{"formula": "tetragonal magnesium metavanadate (MgV2O6)", "sg": "I4/mmm", "xc": "DFT (PBEsol)", "E_f [eV atom⁻¹]": -2.47, "experiment": "MgV2O6 (C2/m): formation enthalpy = -526.19 kcal/mol (298 K)"}
{"formula": "K4Cd2SnAs4", "sg": "I-42m", "xc": "r2SCAN meta-GGA", "E_f [eV atom⁻¹]": -0.52}
{"formula": "Tl2Te3", "sg": "Cc", "xc": "r2SCAN meta-GGA", "E_f [eV atom⁻¹]": -0.20, "experiment": "Tl2Te3 (C2/c): formation enthalpy = -90.2 kJ/mol (at 298 K, by electromotive force measurements)"}
{"formula": "fluorite-type magnesium dihydride", "xc": "r2SCAN meta-GGA", "E_f [eV atom⁻¹]": -0.15, "experiment": "MgH2 (rutile, P42/mnm): formation enthalpy = -75.3 kJ/mol"}
{"formula": "rhombohedral NiMn3O8", "sg": "R-3m", "xc": "r2SCAN+U", "E_f [eV atom⁻¹]": -1.49}
{"formula": "Na2LiScO2(N3)2", "sg": "Cm", "xc": "r2SCANh", "E_f [eV atom⁻¹]": -1.10}
{"formula": "monoclinic sodium ferric sulfate (NaFe(SO4)2)", "sg": "C2/m", "xc": "r2SCAN+U", "E_f [eV atom⁻¹]": -1.75}
{"formula": "orthorhombic SrFeO2Cl", "sg": "Cmcm", "xc": "r2SCAN+U", "E_f [eV atom⁻¹]": -2.32}
{"formula": "cotunnite-type uranium(IV) oxide", "xc": "r2SCAN meta-GGA", "E_f [eV atom⁻¹]": -3.54, "experiment": "UO2 (Fm-3m): formation enthalpy = -270 kcal/mol (298 K)"}
{"formula": "orthorhombic CuNi2(CN)3", "sg": "Cmc21", "xc": "DFT (PBEsol)", "E_f [eV atom⁻¹]": 0.51}
{"formula": "SrAs", "sg": "P-62m", "xc": "DFT (PBE)", "E_f [eV atom⁻¹]": -1.08}
{"formula": "tetragonal KBiPd2O4", "sg": "P4/mmm", "xc": "HSE06 hybrid DFT", "E_f [eV atom⁻¹]": -0.80}